DFT results

PET-MAD-S 1.6 (machine-learned potential) run on hexagonal WC (P63mc) finished: arithmetic mean of the Voigt and Reuss shear moduli = 36.74 GPa, Hill-averaged Young's modulus = 105.3 GPa, stiffness matrix element C11 = 287.7 GPa, stiffness matrix element C12 = 200.3 GPa, stiffness matrix element C13 = 243.8 GPa, stiffness matrix element C33 = 541.8 GPa; vs experiment: WC (P-6m2): shear modulus 262 GPa (298 K); WC (hexagonal, P-6m2): Young's modulus 700 GPa
PW91 run on rhombohedral Fe2Co4SbSi (R-3m) finished: density of states within about 0.2 eV of the Fermi energy = 0.605 states/eV per atom, spin polarisation near the Fermi level = -23.95 %, maximum local spin moment = 2.710 μB
SevenNet-0 (machine-learned potential) run on cubic Rb4GeS4 (P-43m), (001) in-plane biaxial strain of -1.5% finished: elastic strain energy = 1.091 meV per atom, mean biaxial stress (tension positive) = -0.351 GPa
DFT (PBEsol) run on orthorhombic Ba2TiSnO6 (Amm2), +1.6% axial strain in the [100] direction finished: lattice parameter a = 8.172 angstrom, lattice constant b = 5.743 angstrom, lattice parameter c = 5.762 angstrom, ρ = 6.598 g/cc, average nearest-neighbor distance ⟨dNN⟩ = 2.126 angstrom, shortest Sn nearest-neighbour distance = 2.032 angstrom
DFT (PBEsol) run on tetragonal BaCdAsF (P4/nmm) finished: mean atomic volume = 23 Å^3/atom
MEAM (force field) run on tetragonal MnFe2Ni3 (P4/mmm) finished: mean atomic volume = 12 Å^3/atom
SevenNet-l3i5 (machine-learned potential) run on tetragonal Pb2GaNbO6 (P4/mmm) finished: stiffness matrix element C44 = 69.81 GPa
EAM (force field) run on tetragonal Fe2CoNi2 (I4mm) (remark: doubtful: it relaxed to a cell whose proportions differ from the given one's by over 8%) finished: compression modulus = 141 GPa
vdW-DF run on tetragonal Fe4S3Te (P4mm), +3% biaxial strain parallel to (001), zero out-of-plane strain (remark: doubtful) finished: density of states within about 0.2 eV of the Fermi energy = 0.615 states/eV per atom
PBE+D3(BJ) run on monoclinic W4S3Se5 (Cm), (100) in-plane biaxial strain of -1.5% finished: hole effective mass (harmonic mean over directions) = 0.829 m₀, elastic strain energy = 7.224 meV per atom, mean biaxial stress (tension positive) = -4.090 GPa
DFT (PBEsol) run on orthorhombic ZrHf3O8 (C222), +2% biaxial strain parallel to (010), zero out-of-plane strain finished: mean biaxial stress (tension positive) = 8.530 GPa
r2SCAN meta-GGA run on rhombohedral ScAlO3 (R32) finished: computed direct band gap = 5.056 eV
GFN1-xTB (tight binding) run on AlGa3O6 (R3), +1.5% biaxial strain in the (0001) plane finished: elastic strain energy = 4.224 meV per atom, mean biaxial stress (tension positive) = 4.307 GPa
HSE06@PBE run on BaPt2S3 (P41212), -0.8% biaxial strain in the (001) plane finished: computed band gap Eg = 2.0 eV
DFT (PBE) run on cubic OsS2 (Pa-3), constrained to the FeS2 lattice finished: arithmetic mean of the Voigt and Reuss shear moduli = 174.9 GPa, Hill-averaged Young's modulus = 452.8 GPa, stiffness matrix element C11 = 710.2 GPa, stiffness matrix element C12 = 194.8 GPa, stiffness matrix element C44 = 134.3 GPa, Hill-averaged Poisson ratio = 0.294
r2SCAN+rVV10 run on Cd4SSe3 (P4/mmm) finished: ρ = 6.749 g/cc, average nearest-neighbor distance ⟨dNN⟩ = 2.760 angstrom, lattice parameter a = 3.971 angstrom, lattice parameter c = 11.21 angstrom, mean distance d_avg of the 6 nearest atoms from the Cd site = 2.806 angstrom
DFT (PBE) run on tetragonal LaScAl2O6 (P4/mmm) finished: average electron effective mass = 0.82 m₀
DFT (PBEsol) run on hexagonal close-packed Zr finished: mean atomic volume = 22 Å^3/atom; vs experiment: volume 23.28 Å³/atom (diffraction)
r2SCAN meta-GGA run on SrAgAs (P63/mmc) finished: arithmetic mean of the Voigt and Reuss shear moduli = 35.00 GPa, Hill-averaged Young's modulus = 86.82 GPa, stiffness matrix element C11 = 131.0 GPa, stiffness matrix element C12 = 47.83 GPa, stiffness matrix element C13 = 25.31 GPa, stiffness matrix element C33 = 72.42 GPa
DFT (PBE) run on CaHI, two-dimensional crystal finished: hole effective mass (harmonic mean over directions) = 0.633 m₀
SevenNet-0 (machine-learned potential) run on tetragonal Na3CuO3 (P42/mnm), (110) in-plane biaxial strain of +0.75% finished: mean atomic volume = 14 Å^3/atom; vs experiment: unstrained Na3CuO3 (Cmce): volume 12.85 Å³/atom (diffraction)
DFT (PBEsol) run on tetragonal KLi2AsO4 (I-42m) finished: compression modulus = 57 GPa
PBE0 run on orthorhombic HfZr2TiO8 (Cmm2), (001) in-plane biaxial strain of +2.4% finished: computed direct band gap = 4.928 eV
rSCAN run on cubic ZrPd5 (F-43m) finished: density of states within about 0.2 eV of the Fermi energy = 0.689 states/eV per atom